DFT results

crystal  symmetry  system  theory  remark  highest phonon wavenumber at q = 0 (without LO–TO splitting) [1/cm]  lab value
Ruddlesden-Popper Ba2O4Sn  I4/mmm  +1.5% shear strain between [001] and [100]  rigid-ion Morse (force field)  without LO-TO splitting  681  -
Nb7Ta2  C2/m  -2% biaxial strain in the (100) plane  PET-MAD-S 1.6 (machine-learned potential)  without LO-TO splitting  178  -
Ge2HfTa2Zr  I4mm  -  DFT-r2SCAN  without LO-TO splitting  241  -
HgNiSn2Y  I-4m2  -  DFT-PBEsol  without LO-TO splitting  211  -
Cl6CsSb  R-3  +2.4% biaxial strain in the (0001) plane  DFT-PBEsol  without LO-TO splitting  318  -
chalcopyrite BCuSe2  I-42d  -1.5% biaxial strain in the (100) plane  DFT-HSE06  without LO-TO splitting  623  -
GeO2  Ibam  at 6 GPa  PBEsol+D3(BJ)  without LO-TO splitting  808  GeO2 (rutile-type, P42/mnm) at ambient pressure: highest zone-centre phonon 873 cm⁻¹ (300 K, micro-Raman spectroscopy)
ordered AlP0.5Sb0.5  R3m  +2.25% uniaxial strain along [0001], other dimensions held  DFT-r2SCAN  without LO-TO splitting  418  -
phi-AgIn2  -  -3% biaxial strain in the (001) plane  DFT-HSE06  without LO-TO splitting  161  -
Ta2MnFeRu4  I4/mmm  -  PET-OMat-S (machine-learned potential)  without LO-TO splitting  248  -
Co5Mo  P-62m  -  DFT-r2SCAN  doubtful; without LO-TO splitting  257  -
Zn5Se2Te3  R3m  -  MACE-MPA-0+D3(BJ) (machine-learned potential)  without LO-TO splitting  221  -
CsKH2S2  Pm  -2% biaxial strain in the (100) plane  DFT-r2SCAN  without LO-TO splitting  2660  -
Na2O6SeSi  R3  +2.25% biaxial strain in the (11-20) plane  DFT-r2SCAN  without LO-TO splitting  772  -
Cu3Ni2  C2/m  -  DFT-PBEsol  without LO-TO splitting  274  -
GeOV2  R3m  -  DFT-HSE06  doubtful: the cell isn't fully relaxed; without LO-TO splitting  515  -
Ca2CuO4  I4/mmm  on the lattice of Sr2CuO4  DFT-r2SCAN  without LO-TO splitting  564  -
OS2Sr3  P-3m1  -  DFT-PBEsol  without LO-TO splitting  331  -
BBiSi2  I-42d  -  SevenNet-0 (machine-learned potential)  without LO-TO splitting  692  -
hexagonal Fe3Sn  -  +5.4% shear strain between [11-20] and [0001]  SevenNet-0 (machine-learned potential)  without LO-TO splitting  213  -
PtTe  R-3m  -  r2SCAN+D3(BJ)  without LO-TO splitting  178  PtTe (R-3m): highest zone-centre phonon 185.1 cm⁻¹ (film, Raman)
HfPt3S6Se2  P3m1  -  MACE-MPA-0+D3(BJ) (machine-learned potential)  without LO-TO splitting  326  -
wolframite-type ScTaO4  P2/c  -2% uniaxial strain along [100]  r2SCAN+D3(BJ)  without LO-TO splitting  844  -
Ta3W2Zr  P4/mmm  -  vdW-DF3-opt1  without LO-TO splitting  183  -
Ag3Co2Ti3  P-62m  on the lattice of Ti3Co2Cu3  DFT-PBEsol  without LO-TO splitting  302  -
C2CoLu  Amm2  +2.25% shear strain between [001] and [010]  DFT-PBEsol  doubtful: the differences between the cells may be largely numerical noise or rounding; without LO-TO splitting  1325  -
BrF2Na3  P-3m1  -  DFT-HSE06  without LO-TO splitting  308  -
half-Heusler TiCoAs  F-43m  -  DFT (LDA)  without LO-TO splitting  301  -
BiCsLi4RbSb  Pmm2  at 2 GPa  DFT-r2SCAN  without LO-TO splitting  416  -
BrI2Lu  P21/m  -  DFT-PBEsol  without LO-TO splitting  162  -
NbCu2  Immm  on the lattice of NbPd2  PET-MAD-S 1.6 (machine-learned potential)  without LO-TO splitting  179  -
CuMgPd2  Fm-3m  -  DFT-PBEsol  without LO-TO splitting  295  -